Calculations on Ca3Sc2Ti3O12 (Ia-3d) with HSE06, on the structure from r²SCAN, of the electrons alone, at long wavelengths yield a refractive index in HSE06 of 1.922 and a birefringence in HSE06 of 0.000.
Calculations on BeP2O6 (P1) with r²SCAN+rVV10 yield a volume of 13 Å³ per atom. When BeP2O6 (P21/c) is measured, the volume is 11.51 Å³/atom (diffraction).
With DFT (r2SCAN), we obtain for MgRuAs (P4/nmm) a plasma energy in r2SCAN of 3.86 eV, a resistivity at 300 K of a square wire 8 nm wide in r2SCAN of 69.1 μΩ cm, a phonon-limited resistivity at 77 K by Ziman's formula in r2SCAN of 13.71 μΩ cm, a rise of the phonon-limited resistivity with temperature at 300 K of 0.35 % per K, a Drude lifetime of the electrons at 300 K in r2SCAN of 4.3 fs and a ratio of the highest to the lowest resistivity by direction in r2SCAN of 3.65.
Calculations on Al6Si4Sb (R-3c) with DFT (r2SCAN) yield a calculated band gap of 0.0 eV.
Calculations on CaNi2Zn3 (P6/mmm) with DFT-PBEsol yield a phonon-limited resistivity at 300 K along the best direction of 6.57 μΩ cm, a ratio of the highest to the lowest resistivity by direction of 2.42, a phonon-limited resistivity at 77 K by Ziman's formula of 1.86 μΩ cm, a rise of the phonon-limited resistivity with temperature at 300 K of 0.36 % per K, a Drude lifetime of the electrons at 300 K of 14.3 fs and a plasma energy in PBEsol of 5.64 eV.
With G₀W₀@r²SCAN (with r²SCAN's spin-orbit coupling added), we obtain for Li2HgSCl2 (Cmc2_1) a calculated least direct gap by G0W0 with spin-orbit coupling of 5.78 eV and a calculated excess of the least direct gap over the band gap by G0W0 with spin-orbit coupling of 0.03 eV.
With r²SCAN+rVV10, we obtain for LaLuSe3 (Cmcm) (temperature: 300) a lattice thermal conductivity in its best direction at 300 K by the Boltzmann equation in r2SCAN of 3.42 W/(m K), a mean lattice thermal conductivity with one isotope of each element at 300 K by the Boltzmann equation in r2SCAN of 2.49 W/(m K), a share of the heat-carrying phonons' scattering that is by four-phonon collisions at 300 K by the Boltzmann equation in r2SCAN of 8 % and a free path beyond which half of the heat is carried at 300 K by the Boltzmann equation in r2SCAN of 15.6 nm.
Calculations on NaCo(CO3)2 (R-3c) with hybrid DFT (HSE06) yield a calculated least direct gap of 4.31 eV.
Calculations on Li4CdP2 (R-3m) with r²SCAN+rVV10 (remark: without LO-TO splitting) yield a highest zone-center phonon frequency of 417 cm⁻¹.
With derived from perturbation theory for the dielectric response (r²SCAN), we obtain for PdAsP (Cc) a largest principal refractive index of 4.67 and a mean Born charge of Pd of -1.60 e.
With r²SCAN+rVV10, we obtain for Fe3Pt2Cu (Cmmm) a formation energy of -0.2 eV per atom.
With DFT-PBEsol, we obtain for LiRhAl2 (Fm-3m) a net magnetic moment of 0.0 μB per atom.
With linear response in r²SCAN, we obtain for ScMgPd (P-62m) an electron-phonon coupling λ in r2SCAN of 0.67.
With r²SCAN+rVV10, we obtain for TaWO5I (Cm) a volume of 16 Å³ per atom.
With DD-RSH-CAM with spin-orbit coupling, we obtain for PbBrCl3 (C2/m) a calculated band gap of 4.1 eV.
With DFT (r2SCAN), we obtain for Sr2Ag3Sb (P-6m2) a calculated band gap of 0.0 eV.
Calculations on PrPaB4C4 (P4/m) with PBEsol, fully quasi-harmonic yield a mean linear thermal expansion at 300 K in the full quasi-harmonic approximation by PBEsol of 5.0 10⁻⁶/K.
With DFT (r2SCAN), we obtain for RhTeBr (Pnma) a density of 6.89 g/cm³, an energy above competing phases of 136 meV/atom and a cohesive energy of 3.44 eV/atom.
With phonons alone in r²SCAN, at 300 K, we obtain for Sc2B2S (R-3m) a mean free path of electrons at 300 K in r2SCAN of 10.9 nm.
With r²SCAN with spin-orbit coupling, by independent particles and with the shift to HSE06's gap, we obtain for Hg3Ta2O2F8 (P1) (gap: HSE06, wavelength: 589, thickness: 500) a spread of the onset of absorption between polarisations with spin-orbit coupling of 1.71 eV, an absorption coefficient at 589 nm with spin-orbit coupling of 0.00 per μm, a limiting solar efficiency of a film 500 nm thick with spin-orbit coupling of 16.9 % and an electronic permittivity by independent particles with spin-orbit coupling of 4.51.
Calculations on CsHoS2 (P63/mmc) with r²SCAN+rVV10 yield a formation energy of -2.2 eV per atom.
Calculations on Ti3Mo2Ga3H (C2/m) with DFT (r2SCAN) yield a formation energy of -0.4 eV per atom.
With DFT (r2SCAN), we obtain for PtBeSi3 (R3m) a volume of 16 Å³ per atom.
With rev-vdW-DF2, we obtain for TlSnF3 (Cc) a density of 6.33 g/cm³ and an energy above competing phases of 9 meV/atom.